Bulk modulus, by material and method

alpha-SrMnO3 (P63/mmc): measured: 115.6 GPa (4-layer polytype, powder, synchrotron XRD in diamond anvil cell); 136 GPa (4-layer polytype, powder, compression in nitrogen medium to 40 GPa) | calculated: r²SCAN+U 140 GPa; r²SCAN+U+rVV10 145 GPa; r2SCAN meta-GGA 142 GPa
HgWO4 (C2/c): measured: 72.7 GPa (powder, high-pressure X-ray diffraction to 16 GPa) | calculated: r2SCAN meta-GGA 80 GPa; r²SCAN+U 81 GPa; r²SCAN+rVV10 91 GPa
LiScSi2O6 (C2/c): measured: 111 GPa (clinopyroxene HT-C2/c) | calculated: AFQMC on the volume (with the RPA's size correction and r²SCAN's curve) 111 GPa; r2SCAN meta-GGA 112 GPa
NbBe12 (I4/mmm): measured: 177 GPa (D2b) | calculated: r2SCAN meta-GGA 137 GPa
CaC2-type BaO2: measured: 105 GPa | calculated: DFT-LDA 90.96 GPa; PET-OMat-S (machine-learned potential) 65.95 GPa; r2SCAN meta-GGA 77 GPa; MACE-MPA-0 (machine-learned potential) 83.83 GPa; AFQMC on the volume (with the RPA's size correction) 80.2 GPa; DFT (PBEsol) 79.33 GPa; PBE+D3 67.62 GPa; DFT (PBE) 66.97 GPa
α-GeTe (R3m): measured: 38.7 GPa (rhombohedral, ceramic, 300 K, derived from ultrasonic sound velocities) | calculated: DFT (PBEsol) 44.23 GPa; r2SCAN meta-GGA 32 GPa; optB88-vdW 34.43 GPa; HSE06 hybrid DFT 35 GPa; PET-MAD-S 1.6 (machine-learned potential) 31.01 GPa; PW91 33.32 GPa; DFT-LDA 47.53 GPa; DFT (PBE) 32.95 GPa
PbF2 (Fm-3m): measured: 61.07 GPa (fluorite, single crystal, from stiffness constants); 60.7 GPa (β) | calculated: r2SCAN meta-GGA 77 GPa; PET-OMAD, Reuss's bound at 300 K, on a structure that the potential relaxed and DFT didn't 63.8 GPa; DFT (PBEsol) 77.36 GPa; optB86b-vdW 73 GPa; SCAN 81.1 GPa; revPBE 58.9 GPa; BLYP 62.4 GPa; DFT (PBE) 67.49 GPa
rock-salt SrTe (Fm-3m): measured: 39.5 GPa (powder); 40 GPa | calculated: r2SCAN meta-GGA 35 GPa; HSE06 hybrid DFT 34.2 GPa; the RPA on the bulk modulus (on r²SCAN's orbitals) 37 GPa; DFT (PBEsol) 35.74 GPa; DFT-LDA 39.2 GPa; DFT (PBE) 32.4 GPa; RPBE 29 GPa; PET-OMat, Reuss's bound at 300 K, on a structure that the potential relaxed and DFT didn't 30.7 GPa
Ce2RhIn8 (P4/mmm): measured: 71.4 GPa (tetragonal Ho2CoGa8 type, powder, 295 K, high-pressure x-ray diffraction) | calculated: r2SCAN meta-GGA 66 GPa; DFT (PBE) 61 GPa
IrSb3 (Im-3): measured: 105 GPa (skutterudite, powder, 298 K, Birch fit below 10 GPa, B0' fixed at 6, high-pressure XRD) | calculated: DFT (PBEsol) 109.5 GPa; PET-OMAD-S (machine-learned potential) 100 GPa; r²SCAN+rVV10 112 GPa; r2SCAN meta-GGA 108 GPa; DFT (PBE) 98.22 GPa; PET-OMat-S (machine-learned potential) 98.26 GPa
alpha-TeO2: measured: 46.75 GPa (tetragonal, 298 K, isothermal, Hill average from single-crystal constants, ultrasonic pulse); 47.35 GPa (tetragonal, 298 K, adiabatic, Hill average from single-crystal constants, ultrasonic pulse) | calculated: DFT (PBE) 41.69 GPa; DFT (PBEsol) 45.18 GPa; PET-OMAD-S (machine-learned potential) 54.11 GPa
AmO2 (Fm-3m): measured: 205 GPa | calculated: r2SCAN meta-GGA 192 GPa